compound & system & theory & V_atom (PBE) [Å^3/atom] & ΔE_f (PBE) [eV atom⁻¹] & experimental value \\
\hline
tiemannite (mercury(II) selenide) & compare: structure & PBE & 30.66 & -0.219 & volume 28.15 Å³/atom (diffraction), formation enthalpy -59.413 kJ/mol (sphalerite, 298 K) \\